1. Ga2Te5 (space group I4/m), Sn substituting for Te (4-fold site), 1 in 20: DD-r2SCANH calculated largest energy gap near the Fermi level 1.462 eV, calculated gap between the highest occupied and lowest unoccupied levels 1.462 eV; vs experiment: Ga2Te5 (I4/m): smallest direct gap 1.36 eV (film, optical absorption corrected for scattering)
2. ordered Zr2CuAuAl0.5Ga1.5 (space group Cmm2, #35): DFT (PBEsol) V/N 18.8 Å³ per atom
3. BaSrCdAs2 (space group Cmc21, #36), (010) surface, thickness t = 8.7 Å: r2SCAN meta-GGA ionization potential 2.69 eV
4. BaFe2Se4 (space group I4/m): SevenNet-l3i5 (machine-learned potential) (remark: not the ground state) V/N 24.1 Å³ per atom
5. AgCu2Al (space group Pmmn), (001) surface, 14.0 Å film: HISS (remark: doubtful) vacuum work function 4.35 eV
6. CsScCdBr6 (space group P312, #149), neutral v_Br center, 27-atom supercell, referenced to the pure elements: r2SCAN meta-GGA E_f 3.46 eV
7. TaIrZn2 (space group I-4m2, #119), (100) surface, thickness t = 10.4 Å: HSEsol vacuum work function 4.81 eV
8. Sc8CuC4 (space group P-1, #2), Mg_Sc center (site 1 of 2), sublattice concentration 1/16: r2SCAN meta-GGA unit-cell parameter a 3.369 angstrom, unit-cell parameter b 8.222 angstrom, unit-cell edge length c 8.237 angstrom, mean distance between the dopant and its 3 nearest neighbours 2.258 angstrom, ΔV_atom/V_atom -0.648 %
9. Al2SeSTe (space group Cc, #9): mBJ onset energy of strong light absorption (abs. coeff. 10/μm) 3.483 eV, spectral reflectance at 589 nm 17.67 %, index of refraction at 589 nm 2.451, extinction coefficient k at 589 nm 0.000, index of refraction at 193 nm 2.253, extinction coefficient k at 193 nm 2.009
10. CaF2-type PtAl2, Li_Pt center, sublattice concentration 1/16: r2SCAN+SOC average DOS within approximately ±0.4 eV of the Fermi level 0.363 states/eV per atom
11. Hf2O (space group Pnnm, #58): r2SCAN+D3(BJ) average DOS within approximately ±0.2 eV of the Fermi level 0.268 states/eV per atom
12. BaCF (space group C2/m, #12): r2SCAN meta-GGA calculated bandgap energy 3.59 eV
13. tetragonal CsAgCl2: HSE06 hybrid DFT V/N 32.6 Å³ per atom; vs experiment: CsAgCl2 (Cmcm): volume 29.84 Å³/atom (diffraction)
14. Ag10Au2AlSn3 (space group P4mm, #99), middle pair: HISS (remark: doubtful: it includes the strain energy of another functional's geometry) pair interaction energy E_int (negative values indicate attraction) 0.164 eV
15. ordered Mg0.2Hg0.4Zn0.4Se (space group I-4m2, #119), (100) surface, thickness t = 8.3 Å: r2SCAN+D4 calculated smallest direct gap 1.491 eV
16. HfVO4 (space group Pmmm, #47), (001) surface, thickness t = 10.0 Å: DFT-LDA vacuum work function 7.07 eV
17. Ba2CaPbTi4O12 (space group Fmm2, #42): DFT (PBEsol) calculated bandgap energy 2.24 eV
18. MgTi2Ir2Co2Al (space group P-4m2, #115), Cd_Al center, sublattice concentration 1/4: N12 average DOS within approximately ±0.4 eV of the Fermi level 0.474 states/eV per atom, spin polarisation near the Fermi level 34.28 %, total spin moment per cell 2.999 μB, largest local spin magnetic moment μ_spin 0.495 μB
19. YScAuAg (space group F-43m), (110) surface, 9.8 Å film: r2SCAN+D3(BJ)-ATM average DOS within approximately ±0.2 eV of the Fermi level 0.896 states/eV per atom
20. ordered GeSe0.5Te0.5 (space group R3m, #160), Bi_Te center, sublattice concentration 1/7: DFT (PBEsol) (remark: doubtful: it relaxed to a cell whose proportions differ from the given one's by over 8%) energy of substitution 1.10 eV
21. Heusler YCu2In (space group Fm-3m): HISS average DOS within approximately ±0.2 eV of the Fermi level 0.248 states/eV per atom, avg. Fermi velocity v_F 8.656 10⁵ m/s
22. ordered Al0.75Ga0.25P0.5As0.5 (space group I4/mmm, #139): WC calculated bandgap energy 0.00 eV
23. Co2AlSi2 (space group P-3m1, #164): r2SCAN+SOC average DOS within approximately ±0.4 eV of the Fermi level 0.318 states/eV per atom
24. Ti4Ru5Sn (space group P4/mmm, #123), (101) surface, thickness t = 9.0 Å: HSE06 hybrid DFT (remark: doubtful: it includes the strain energy of another functional's geometry) surface energy 2.92 J/m2
25. Mg8Ag6Sn (space group R-3, #148): DFT (PBEsol) lowest optical phonon frequency at Γ (imaginary shown as negative) 47.60 cm^-1
26. Sc5Ru4Rh (space group P4/mmm, #123), (110) surface, thickness t = 6.7 Å: DFT (PBEsol) average DOS within approximately ±0.2 eV of the Fermi level 1.046 states/eV per atom
27. ZrTiCSe (space group P63mc), neutral Ti-on-Zr antisite, 32-atom cell, from the pure elements: PET-MAD-S 1.6 (machine-learned potential) E_f 0.45 eV
28. Ti6TaMoCu4 (space group I4/mmm): DFT-LDA (remark: doubtful: it includes the strain energy of another functional's geometry) heat of formation -0.05 eV/atom
29. ordered Cs0.5Rb0.5MgBi (space group P4mm, #99), neutral v_Bi center (site 1 of 2), periodic cell with 24 atoms: r2SCAN+D3(BJ)-ATM calculated gap between the highest occupied and lowest unoccupied levels 0.000 eV
30. Ti2AlN (space group P63/mmc, #194): PBEsol+DMFT max. long-lived d moment (PM state) 0.068 μB, largest instantaneous d-shell magnetic moment 1.553 μB
31. HfNi6Si6 (space group P6/mmm, #191): r2SCAN meta-GGA average DOS within approximately ±0.4 eV of the Fermi level 0.507 states/eV per atom
32. ordered In0.5Ga0.5P (space group P3m1, #156), (11-20) surface, thickness t = 4.0 Å: vdW-DF-cx (remark: doubtful: it includes the strain energy of another functional's geometry) surface energy 0.68 J/m2